- NiAs$_{2}$O$_{4}$ [P4$_{2}$/mbc]: HSE06 calculated widest DOS gap near the Fermi level E$_{F}$ 3.706 eV, calculated HOMO-LUMO gap 3.706 eV, largest on-site spin moment 1.713 μB
- thallium arsenic selenide [R3m], neutral missing Se atom (VSe), 28-atom cell: r2SCAN calculated widest DOS gap near the Fermi level E$_{F}$ 0.521 eV, calculated HOMO-LUMO gap 0.521 eV; vs expt.: undoped Tl3AsSe3 (R3m): band gap = 1.3 eV
- ordered Mg$_{0.75}$Zn$_{0.25}$Te [P$\bar{4}$3m], Hg-for-Mg substitution (HgMg), 1 in 12: HSE06@PBE calculated widest DOS gap near the Fermi level E$_{F}$ 2.378 eV, calculated HOMO-LUMO gap 2.378 eV
- ordered MoS$_{0.5}$Se$_{1.5}$ [P3m1], I-for-Se substitution (ISe) (site 3 of 3), 1 in 12: PBE+D3(BJ) calculated widest DOS gap near the Fermi level E$_{F}$ 0.357 eV, calculated HOMO-LUMO gap 0.000 eV
- zinc aluminate [I4$_{1}$/amd], Sb-for-Zn substitution (SbZn), 1 in 4: PBEsol calculated widest DOS gap near the Fermi level E$_{F}$ 2.209 eV, calculated HOMO-LUMO gap 0.000 eV
- Cd$_{3}$SSe$_{2}$ [Cm], neutral missing S atom (VS) (site 1 of 2), 36-atom cell: PBE0 calculated widest DOS gap near the Fermi level E$_{F}$ 2.995 eV, calculated HOMO-LUMO gap 2.995 eV
- ordered Sb$_{2}$S$_{1.5}$Te$_{1.5}$, neutral missing Te atom (VTe) (6-fold site) in a sheet, 20-atom cell: HSE06@PBE calculated widest DOS gap near the Fermi level E$_{F}$ 1.508 eV, calculated HOMO-LUMO gap 1.508 eV
- ZnO [Imm2], neutral Zn vacancy, under -4.5% of biaxial strain in the (110) plane, 32-atom cell: PBEsol (remark: doubtful: the moment doesn't fit the electron count, so bands are partly filled on this k-mesh) calculated widest DOS gap near the Fermi level E$_{F}$ 0.894 eV, calculated HOMO-LUMO gap 0.000 eV; vs expt.: undoped ZnO (phase not stated): band gap = 3.4 eV (bulk, experimental value)
- lithium hexafluorophosphate [R$\bar{3}$], neutral Li self-interstitial (Li$_{i}$), under +3% of biaxial strain in the (0001) plane (on the ordered crystal's own axes), 32-atom cell: PBEsol+D3 calculated widest DOS gap near the Fermi level E$_{F}$ 4.293 eV, calculated HOMO-LUMO gap 0.698 eV
- zinc silicon nitride [R3m], neutral missing Si atom (VSi), 28-atom cell: r²SCAN+D3(BJ) (remark: doubtful: the moment doesn't fit the electron count, so bands are partly filled on this k-mesh) calculated widest DOS gap near the Fermi level E$_{F}$ 1.513 eV, calculated HOMO-LUMO gap 0.000 eV
- alpha-caesium chloride [Pm$\bar{3}$m]: vdW-DF-C09 calculated widest DOS gap near the Fermi level E$_{F}$ 5.011 eV, calculated HOMO-LUMO gap 5.011 eV; vs expt.: band gap = 8.1 eV
- Sn$_{2}$GeSiO$_{8}$ [Cmmm], neutral missing O atom (VO) (next to 1 Si and 2 Sn), 24-atom cell: PBE calculated widest DOS gap near the Fermi level E$_{F}$ 1.337 eV, calculated HOMO-LUMO gap 1.337 eV
- ordered ZnS$_{0.5}$Se$_{0.5}$ [R3m], neutral missing S atom (VS), 28-atom cell: HSE06@PBE calculated widest DOS gap near the Fermi level E$_{F}$ 2.610 eV, calculated HOMO-LUMO gap 2.610 eV
- Hg$_{2}$Zn$_{2}$S$_{3}$Se [P3m1], neutral Zn on the Hg site (ZnHg) (next to 1 S and 3 Se), 32-atom cell: LAK calculated widest DOS gap near the Fermi level E$_{F}$ 0.579 eV, calculated HOMO-LUMO gap 0.579 eV
- SnPtS$_{3}$Se [P3m1], under -0.8% of biaxial strain in the (0001) plane (on the ordered crystal's own axes): r²SCAN+rVV10 calculated widest DOS gap near the Fermi level E$_{F}$ 0.851 eV, calculated HOMO-LUMO gap 0.851 eV
- SiZrO$_{4}$ [I$\bar{4}$m2], Ti-for-Zr substitution (TiZr), under -3.6% of biaxial strain in the (001) plane (on the ordered crystal's own axes), 1 in 5: PBE0 calculated widest DOS gap near the Fermi level E$_{F}$ 4.828 eV, calculated HOMO-LUMO gap 4.828 eV; vs expt.: undoped SiZrO4 (I41/amd): band gap = 7.1 eV (estimate from synchrotron-excited luminescence spectra)